Simulation summary

We ran r2SCAN+rVV10 on Ge1 O4 Si1 in P3_121, no. 152 and found that its formation energy is -2.42 eV/atom. We ran r2SCAN on Ca1 Ge3 Ni1 in Pm-3n, no. 223 and found that its volume is 17.5 Å³/atom. When As1 Co3 O8 in C2/m, no. 12 is calculated with r2SCAN+U, the formation energy is -1.04 eV/atom. When Ag1 Ta2 in C2/m, no. 12 is calculated with r2SCAN, the formation energy is 0.03 eV/atom. We ran r2SCAN on Al4 F15 Pd1 in P-1, no. 2 and found that its volume is 11.0 Å³/atom. When MoTe2 in P21/m is calculated with r2SCAN+D4, the volume is 26.3 Å³/atom. Experimentally, MoTe2 (P63/mmc) has a volume of 24.96 Å³/atom (diffraction). When the (100) surface of alpha-GaO(OH) in Pnma, no. 62 is calculated with r2SCAN, the adsorption energy of whole H2 in r2SCAN is -0.06 eV. When the (100) surface of Zr6Al2N in Fm-3m is calculated with r2SCAN, the surface energy is 1.61 J/m2. We ran r2SCAN on Ga2 Ge1 Mg1 N4 in P-42m, no. 111 and found that its theoretical least direct gap is 2.27 eV. When B4 Mg2 V1 in R-3m, no. 166 is calculated with r2SCAN, the magnetic moment is 0.00 μB/atom. When Cu3 In4 Ni8 Sn4 in Amm2, no. 38 is calculated with r2SCAN, the bulk modulus is 128 GPa. We ran r2SCAN on Fe1 Mn1 Zr1 in Imma, no. 74 and found that its formation energy is -0.13 eV/atom. When ZnSeO4 in Pnma is calculated with HSE06, the theoretical least direct gap is 4.55 eV and the theoretical band gap with spin-orbit coupling is 4.52 eV. When As2 La3 Se1 in Immm, no. 71 is calculated with PBEsol, the surface energy of the lowest termination of the easiest face is 0.65 J/m² and the work function of the lowest termination of the easiest face is 2.96 eV. We ran r2SCAN on L12 VAl3 and found that its magnetic moment is 0.00 μB/atom. When Au4 Mg1 O8 Pt1 Sc2(100) in C2/m, no. 12 is calculated with r2SCAN (remark: may be polar), the surface energy is 0.94 J/m2. When Ge9 Pt17(110) in Cm, no. 8 is calculated with r2SCAN (remark: perhaps lowered by a distortion), the surface energy is 1.16 J/m2. We ran r2SCAN on Ba1 C4 Hf8 O8 in P-3m1, no. 164 and found that its formation energy is -2.52 eV/atom. When O48 Sn1 Sr15 Ti16 in R3, no. 146 is calculated with HSE06, the theoretical band gap with spin-orbit coupling is 2.88 eV, the density is 5.16 g/cm³ and the energy above competing phases is 11 meV/atom. We ran r2SCAN+rVV10 on Ba1 Ca1 Te2 in Fd-3m, no. 227 and found that its magnetic moment is 0.00 μB/atom. When Ag1 Ga1 Te3 Zn1 in C222_1, no. 20 is calculated with r2SCAN+rVV10, the magnetic moment is 0.00 μB/atom. When Ni13 Pt11 in I4/mmm, no. 139 is calculated with r2SCAN, the density is 15.49 g/cm³, the energy above competing phases is 2 meV/atom, the cohesive energy is 5.25 eV/atom and the states at Fermi level is 0.89 per eV per atom. We ran HSE06 on Bi2 Ca4 O9 in P-3c1, no. 165 and found that its theoretical band gap is 3.14 eV. When Co5 Hf1(211) in F-43m, no. 216 is calculated with r2SCAN, the surface energy is 2.51 J/m2. When NdGaO3 in Pnma is calculated with r2SCAN, the bulk modulus is 187 GPa. Measurements on it find a bulk modulus of 177 GPa (isothermal equation of state from diffraction to 8.1 GPa). When Hg1 In2 Mn4 O24 Te4 in P-1, no. 2 is calculated with r2SCAN+U, the largest atomic moment is 2.54 μB, the magnetisation is 0.00 T and the lead of parallel spins over the best other order is -1 meV per magnetic atom. When schafarzikite-type MnSb2O4 is calculated with r2SCAN+U, the formation energy is -1.67 eV/atom. When Pb11In6SnTe12I6 in Cm is calculated with HSE06, the theoretical band gap is 0.43 eV. We ran r2SCAN+rVV10 on CsLa7Al4Ge4As2Te2 in R-3m and found that its theoretical band gap is 0.00 eV. We ran r2SCANh on Ag1 In7 O24 Y8 in P-1, no. 2 and found that its theoretical band gap with spin-orbit coupling is 1.52 eV, its density is 6.46 g/cm³ and its energy above competing phases is 66 meV/atom. When PtPb in P63/mmc is calculated with LDA, the formation energy is -0.23 eV/atom. As measured, PtPb (P63/mmc) has a formation enthalpy of -69.39 kJ/mol (high-temperature direct synthesis calorimetry). We ran r2SCAN on Nb4 W5 in Im-3m, no. 229 and found that its bulk modulus is 250 GPa.